First-principles data

| compound | symmetry | functional | mean atomic volume [Å³ per atom] | expt. |
|---|---|---|---|---|
| rock-salt EuTe | - | r²SCAN0 | 36.6 | volume 35.68 Å³/atom (diffraction) |
| spinel HgCr$_{2}$S$_{4}$ | - | OFR2 | 19.1 | - |
| PrPt | Pnma | rev-vdW-DF2 | 24.3 | - |
| PrPt$_{2}$ | Fd$\bar{3}$m | AM05 | 19.1 | volume 19.09 Å³/atom (diffraction) |